Calculated properties

Zn2SiO4 (I-42m), +1% uniaxial strain parallel to [001]
functional: LDA+U
computed VBM–CBM gap: 3.59 eV
experiment: unstrained Zn2SiO4 (willemite, R-3): band gap 5.4 eV

InGaB2N4 (Amm2), +2.4% uniaxial strain along [010]
functional: DD-RSH-CAM
computed VBM–CBM gap: 3.46 eV

HfSnSSe3 (P3m1), at p = 1 GPa
functional: CAM-B3LYP
computed VBM–CBM gap: 3.47 eV

BaHfN2 (P4/nmm)
functional: DD-r2SCANH
computed VBM–CBM gap: 2.50 eV
experiment: band gap 2.17 eV (polycrystal, optical absorption edge)

ScNi4Pb (Cmmm), cell parameters taken from ScNi4Ga
functional: HSE03
computed VBM–CBM gap: 0.00 eV

BaSiP2O8 (C2/m), at p = 6 GPa
functional: DD-r2SCANH
computed VBM–CBM gap: 9.78 eV

BiNbO4 (Cmc2_1), +0.75% uniaxial strain parallel to [010]
functional: hybrid DFT (HSE06)
computed VBM–CBM gap: 3.73 eV
experiment: unstrained BiNbO4 (phase not stated): band gap 3.5 eV

MgBeSe2 (P-4m2)
functional: DD-r2SCANH
computed VBM–CBM gap: 4.30 eV

AlHfTaO6 (P4_2nm), cell parameters taken from ScHfTaO6
functional: DD-r2SCANH
computed VBM–CBM gap: 5.24 eV

WIr2In (P4/mmm)
functional: hybrid DFT (HSE06)
computed VBM–CBM gap: 0.00 eV

o-HfO2 (Pca2_1), +2% biaxial strain in (100), no Poisson relaxation
functional: SCAN+rVV10
computed VBM–CBM gap: 4.78 eV
experiment: HfO2 (phase not stated): band gap 6.0 eV (gate oxide)

layered perovskite K2SrTa2O7, at p = 6 GPa
functional: hybrid DFT (HSE06)
computed VBM–CBM gap: 3.57 eV
experiment: K2SrTa2O7 (I4/mmm) at ambient pressure: band gap 3.8 eV (powder, diffuse reflectance)

Rh3Al (Pm-3m), cell parameters taken from Rh3Ga
functional: hybrid DFT (HSE06)
computed VBM–CBM gap: 0.00 eV

La4Cd3Ga (R-3m), on the lattice of La4Zn3Ga
functional: r2SCAN+SOC
computed VBM–CBM gap: 0.00 eV

Mg2Zn5O7 (R3m)
functional: DFT (LDA)
computed VBM–CBM gap: 1.04 eV

CdHgZn2Se4 (P3m1)
functional: hybrid DFT (HSE06)
computed VBM–CBM gap: 1.06 eV

Fr2ZnF5 (P4/mmm), +1% uniaxial strain along [110]
functional: DFT (r2SCAN)
computed VBM–CBM gap: 0.00 eV

TiV6Ga (Amm2), on the lattice of TiNb6Ga
functional: hybrid DFT (HSE06)
computed VBM–CBM gap: 0.00 eV

Rb2BiSbO4 (C2), +3% [100] uniaxial strain, lateral dimensions fixed
functional: r2SCAN+SOC
computed VBM–CBM gap: 2.23 eV

Ag2B2SSe3 (C2)
functional: DFT (PBEsol)
computed VBM–CBM gap: 1.51 eV

Mg6ZnSi (Pm-3)
functional: hybrid DFT (HSE06)
computed VBM–CBM gap: 0.00 eV

α-quartz SiO2
functional: hybrid DFT (HSE06)
computed VBM–CBM gap: 7.67 eV
experiment: band gap 9.0 eV (quartz, approximate)

ScMnCuPt (F-43m)
functional: DFT (r2SCAN)
computed VBM–CBM gap: 0.00 eV

InGaS2 (R3m), +1% [0001] uniaxial strain, lateral dimensions fixed
functional: HSE06+D3(BJ)
computed VBM–CBM gap: 2.01 eV